{"formula": "wolframite-type ScTaO4", "sg": "P2/c", "xc": "vdW-DF3-opt2", "theoretical widest gap near the Fermi level [eV]": 4.170, "theoretical gap between filled and empty levels [eV]": 4.170}
{"formula": "zircon-type yttrium vanadate", "case": "vanadium-site Ta (Ta_V), 25% Ta doping", "xc": "HSE12s", "theoretical widest gap near the Fermi level [eV]": 5.089, "theoretical gap between filled and empty levels [eV]": 5.089, "observed": "undoped YVO4 (I41/amd): optical gap = 4.0 eV (approximate absorption edge)"}
{"formula": "Sb2Se2Te", "sg": "R-3m", "case": "Nb substituting for Sb, 1 in 14", "xc": "DD-r²SCANH", "remark": "doubtful", "theoretical widest gap near the Fermi level [eV]": 0.409, "theoretical gap between filled and empty levels [eV]": 0.409}
{"formula": "ZrSn₂S₂Se₄", "case": "Se-site P (PSe) (site 4 of 4) in a sheet, 1 in every 12 substituted", "xc": "HSE06", "theoretical widest gap near the Fermi level [eV]": 1.062, "theoretical gap between filled and empty levels [eV]": 0.000}
{"formula": "In₄Te₂SeS", "sg": "R3m", "xc": "HSE06+D3(BJ)", "theoretical widest gap near the Fermi level [eV]": 0.851, "theoretical gap between filled and empty levels [eV]": 0.851}
{"formula": "KTeOF₃", "sg": "P2₁", "case": "Te-site Sb (SbTe), 1 in every 4 substituted", "xc": "r²SCAN50", "remark": "doubtful", "theoretical widest gap near the Fermi level [eV]": 5.684}
{"formula": "spinel magnesium orthogermanate", "xc": "WC", "theoretical widest gap near the Fermi level [eV]": 3.252, "theoretical gap between filled and empty levels [eV]": 3.252, "observed": "Mg2GeO4 (spinel, Fd-3m): optical gap = 5.1 eV (film, spectroscopic ellipsometry)"}
{"formula": "bismuth orthosilicate", "sg": "I4̄3d", "case": "O-site Se (SeO), 1 in every 24 substituted", "xc": "vdW-DF3-opt1", "theoretical widest gap near the Fermi level [eV]": 3.092, "theoretical gap between filled and empty levels [eV]": 3.092, "observed": "undoped Bi4Si3O12 (I-43d): optical gap = 4.35 eV (single crystal, transmission cut-off wavelength)"}